First-principles data

[MACE-MPA-0 (machine-learned potential)] Na₂HgGeO₄ [Pmm2] (remark: without LO-TO splitting): ω_max(Γ) = 545 cm-1
[MACE-MPA-0 (machine-learned potential)] TiNiAl2 [I4/mmm], +1.5% uniaxial strain along [001] (remark: without LO-TO splitting): ω_max(Γ) = 333 cm-1
[MACE-MPA-0 (machine-learned potential)] TaIrAl2 [I-4m2] (remark: without LO-TO splitting): ω_max(Γ) = 326 cm-1
[EAM (force field)] AgNiCu2 [Cm] (remark: without LO-TO splitting): ω_max(Γ) = 242 cm-1
[PET-MAD-S 1.6 (machine-learned potential)] Si₂GeSn [Pm], +4.5% equibiaxial strain in (010), other strain components zero (remark: without LO-TO splitting): ω_max(Γ) = 404 cm-1
[PBE+D3(BJ)] CaCdBr₄ [P2/m] (remark: without LO-TO splitting): ω_max(Γ) = 224 cm-1
[PBEsol] Y₂GaAlN₄ [P2/m], lattice parameters set to Y₂ScAlN₄ values (remark: without LO-TO splitting): ω_max(Γ) = 577 cm-1
[PET-MAD-S 1.6 (machine-learned potential)] TaHf₂NbSi₄ [Pmmm] (remark: without LO-TO splitting): ω_max(Γ) = 368 cm-1
[PBE+D3(BJ)] ZrWAg2S4 [P3m1] (remark: without LO-TO splitting): ω_max(Γ) = 425 cm-1
[PBEsol] InAl₂ [I4/mmm], at p = 4 GPa (remark: without LO-TO splitting): ω_max(Γ) = 293 cm-1
[PBE] gamma-copper(I) iodide [F4̄3m], at p = 8 GPa (remark: without LO-TO splitting): ω_max(Γ) = 178 cm-1 [measured: CuI (F-43m) at ambient pressure: highest zone-centre phonon = 133 cm⁻¹ (single crystal, 80 K, Raman)]
[rigid-ion Morse (force field)] BaAl2TiO6 [P21/m] (remark: without LO-TO splitting): ω_max(Γ) = 844 cm-1
[PBEsol] calcium titanate [R3̄] (remark: without LO-TO splitting): ω_max(Γ) = 691 cm-1
[PET-OMat-S (machine-learned potential)] NiAs2 [Pa-3], on the lattice of PtAs2 (remark: without LO-TO splitting): ω_max(Γ) = 212 cm-1
[PBE] LiSi2 [P-3m1] (remark: without LO-TO splitting): ω_max(Γ) = 478 cm-1
[PBEsol] SnSi₅C₆ [P3m1], at p = 3 GPa (remark: without LO-TO splitting): ω_max(Γ) = 949 cm-1
[MACE-MPA-0 (machine-learned potential)] HgZnSTe [R3m] (remark: without LO-TO splitting): ω_max(Γ) = 222 cm-1
[PBEsol] lithium bismuthate [P2₁/c] (remark: without LO-TO splitting): ω_max(Γ) = 675 cm-1
[PBE] titanium dioxide [P6₂22], under biaxial strain of +1% in the (101̄0) plane (remark: without LO-TO splitting): ω_max(Γ) = 950 cm-1 [measured: unstrained TiO2 (rutile, P42/mnm): highest zone-centre phonon = 826 cm⁻¹ (Raman-active B2g mode)]
[PBEsol] PZT 50/50 [I4mm] (remark: without LO-TO splitting): ω_max(Γ) = 801 cm-1
[PBEsol] TaNbC2 [P-3m1] (remark: without LO-TO splitting): ω_max(Γ) = 622 cm-1
[PBEsol] AlBN2 [P3m1], at 16 GPa (remark: without LO-TO splitting): ω_max(Γ) = 1074 cm-1
[LDA] InGaAs₂ [P3m1] (remark: without LO-TO splitting): ω_max(Γ) = 252 cm-1
[PBEsol] thiospinel magnesium thiochromite, lattice parameters set to CdCr₂S₄ values (remark: without LO-TO splitting): ω_max(Γ) = 362 cm-1
[PET-OMAD-S (machine-learned potential)] tetratantalum hafnium pentacarbide [C2/m] (remark: without LO-TO splitting): ω_max(Γ) = 674 cm-1
[MACE-MPA-0 (machine-learned potential)] NaCl-type lutetium monosulfide (remark: without LO-TO splitting): ω_max(Γ) = 259 cm-1
[PBE] ScAl3N4 [Pm-3m], at 4 GPa (remark: without LO-TO splitting): ω_max(Γ) = 704 cm-1
[PBEsol] gamma-CuTi-type TiAg, -1.5% [100] uniaxial strain (remark: without LO-TO splitting): ω_max(Γ) = 300 cm-1
[MACE-MPA-0+D3(BJ) (machine-learned potential)] Y2GaInN4 [R3m] (remark: without LO-TO splitting): ω_max(Γ) = 541 cm-1
[PET-OMAD-S+D3(BJ) (machine-learned potential)] Zn6SSe5 [Cm] (remark: without LO-TO splitting): ω_max(Γ) = 313 cm-1
[PET-OMat-S (machine-learned potential)] CrB-type calcium monosilicide, at p = 4 GPa (remark: without LO-TO splitting): ω_max(Γ) = 410 cm-1 [measured: CaSi (Cmcm): highest zone-centre phonon = 355.9 cm⁻¹ (film, micro-Raman at room temperature)]
[PET-OMAD-S+D3(BJ) (machine-learned potential)] wurtzite aluminum arsenide [P6₃mc] (remark: without LO-TO splitting): ω_max(Γ) = 365 cm-1 [measured: AlAs (zinc blende, F-43m): highest zone-centre phonon = 363 cm⁻¹ (Raman)]